Simulation summary

crystal & space group & method & remark & result & experiment \\
\hline
InO$_{3}$H$_{3}$ & R$\bar{3}$, #148 & r2SCAN+rVV10 & - & lattice constant a 11.274 Å; lattice constant c 6.827 Å & - \\
lacunar spinel Nb$_{4}$GaS$_{8}$ & - & hybrid DFT (HSE06) & - & lattice constant a 9.991 Å & a = 10.02 Å (X-ray diffraction) \\
AlTi$_{2}$C MAX phase & P6$_{3}$/mmc, #194 & r2SCAN-L & - & lattice constant a 3.054 Å; lattice constant c 13.658 Å & a = 3.04, c = 13.6 Å (powder, XRD) \\
layered perovskite RuSr$_{2}$O$_{4}$ & - & RPBE & - & lattice constant a 3.925 Å; lattice constant c 13.012 Å & a = 3.869, c = 12.746 Å (295 K, diffraction) \\
ThCr2Si2-type Pd$_{2}$BaAs$_{2}$ & I4/mmm, #139 & vdW-DF-cx & - & lattice constant a 4.469 Å; lattice constant c 10.343 Å & a = 4.489, c = 10.322 Å (ThCr2Si2-type tetragonal, single crystal, 300 K, powder X-ray diffraction) \\
n = 2 Ruddlesden–Popper Ti$_{2}$Sr$_{3}$O$_{7}$ & - & optB88-vdW & - & lattice constant a 3.914 Å; lattice constant c 20.407 Å & a = 3.9, c = 20.38 Å (Ti2Sr3O7 type) \\
α-Sr$_{3}$P$_{2}$O$_{8}$ & - & DFT (PBE) & - & lattice constant a 5.457 Å; lattice constant c 20.023 Å & a = 5.378, c = 19.754 Å (diffraction) \\
rhombohedral S & - & AM05 & it relaxed far from the starting structure & lattice constant a 14.879 Å; lattice constant c 10.206 Å & a = 10.818, c = 4.28 Å (rhombohedral S6, hexagonal axes) \\
InVO4 & Cmcm & AM05 & - & lattice constant a 5.738 Å; lattice constant b 8.611 Å; lattice constant c 6.665 Å & a = 5.765, b = 8.542, c = 6.592 Å (diffraction, on the paper's own axes) \\
jadarite LiNaHSiB$_{3}$O$_{8}$ & - & B3LYP & - & lattice constant a 6.826 Å; lattice constant b 13.896 Å; lattice constant c 7.786 Å; cell angle β 124.45 degrees & - \\
delafossite FeCuO$_{2}$ & - & r2SCAN+rVV10 & - & lattice constant a 3.015 Å; lattice constant c 17.075 Å & a = 3.03, c = 17.09 Å (delafossite) \\
smithsonite (ZnCO$_{3}$) & - & hybrid DFT (HSE06) & - & lattice constant a 4.657 Å; lattice constant c 15.120 Å & a = 4.66, c = 14.99 Å (smithsonite) \\